First-principles data

We ran r²SCAN on VNi₂Ga intermetallic (P4/mmm) and found that its Debye temperature (elastic) is 433.6 K.
When HfZr₂N₂ (hafnium zirconium nitride) (Immm) is calculated with HSE06, the Debye temperature (elastic) is 504.5 K.
When Al₂TaC₂ (aluminum tantalum carbide) (C2/c) is calculated with r²SCAN, the Debye temperature (elastic) is 488.0 K.
We ran MACE-MPA-0 (machine-learned potential) on InAl₃PAs₃ (Pmm2) and found that its Debye temperature (elastic) is 333.9 K.
When RuGa₂ intermetallic (P4/mmm) is calculated with r²SCAN, the Debye temperature (elastic) is 331.0 K. As measured, RuGa2 (orthorhombic TiSi2 type, Fddd) has a Debye temperature of 450 K (ceramic, from elastic constants, ultrasonic pulse echo).
When MgCu₂SiS₄ (I4̄2m) is calculated with GGA-PBEsol, the Debye temperature (elastic) is 371.8 K.
When Y4Pt4Ga (C2/m) is calculated with GGA-PBEsol, the Debye temperature (elastic) is 199.2 K.
When ZrCdAl₂ intermetallic (P4/mmm) (in the ZrGaAl₂ lattice) is calculated with HSE06, the Debye temperature (elastic) is 484.9 K.
When MgLa₂O₄ (magnesium lanthanum oxide) (Cmce) is calculated with GGA-PBEsol, the Debye temperature (elastic) is 476.5 K.
When TiRhP (titanium rhodium phosphide) (Pnma) is calculated with GGA-PBEsol, the Debye temperature (elastic) is 547.0 K.
We ran HSE06 on CdSbTe₂Cl (C2/m) and found that its Debye temperature (elastic) is 149.5 K.
We ran r²SCAN on NaAg₂VS₃Se (Cm) and found that its Debye temperature (elastic) is 127.1 K.
When CsRbCaH₄ (cesium rubidium calcium hydride) (Cmcm) is calculated with GGA-PBEsol, the Debye temperature (elastic) is 244.2 K.
We ran GGA-PBEsol on SrZnSi (P-6m2) and found that its Debye temperature (elastic) is 350.9 K.
We ran r²SCAN on Pb₃Cd₃S₂Se₄ (P3̄m1) and found that its Debye temperature (elastic) is 223.2 K.
We ran HSE06 on HfTiNbGe (hafnium titanium niobium germanide) (P4mm) and found that its Debye temperature (elastic) is 298.2 K.